DFT results

With r2SCAN meta-GGA, we obtain for strontium calcium aluminum arsenide (SrCa<sub>2</sub>Al<sub>2</sub>As<sub>4</sub>) (C2/m, #12) a volume of 26.5 Å³/atom.
Calculations on In4Al2As3P3 (P3m1) with PET-OMat-S (machine-learned potential) yield a volume of 25.9 Å³/atom.
Calculations on LaSb2O4I (P4/mmm) with MACE-MPA-0 (machine-learned potential) yield a volume of 18.8 Å³/atom.
With HSE06 hybrid DFT, we obtain for intermetallic CaScZn<sub>4</sub> (Pmmm, #47) (-2% biaxial strain parallel to (001)) a volume of 18.9 Å³/atom.
Calculations on ZnBiS<sub>2</sub>I (C2/m, #12) with DFT (PBEsol) yield a volume of 23.8 Å³/atom.
Calculations on HfNb3C4 (Cmmm) with r2SCAN meta-GGA yield a volume of 11.5 Å³/atom.
With HSE06 hybrid DFT, we obtain for BaZnAgSnGe (Imm2, #44) a volume of 24.6 Å³/atom.
With DFT (PBEsol), we obtain for intermetallic HfTi<sub>2</sub>Ru<sub>3</sub>Al<sub>6</sub> (Imm2, #44) a volume of 14.6 Å³/atom.
With DFT (PBEsol), we obtain for Ag<sub>3</sub>AsSe<sub>4</sub> (P-43m, #215) a volume of 25.3 Å³/atom.
Calculations on VNi3Se4 (P-43m) with PET-OMat-S (machine-learned potential) yield a volume of 20.3 Å³/atom.
With HSE06 hybrid DFT, we obtain for lithium caesium sulphate (F-43m, #216) a volume of 17.0 Å³/atom. Experimentally, CsLiSO4 (Pnma) has a volume of 16.19 Å³/atom (diffraction).
With r2SCAN+D3(BJ), we obtain for LuHAt<sub>2</sub> (P6<sub>3</sub>/mmc, #194) (pressure: 2 GPa) a volume of 25.6 Å³/atom.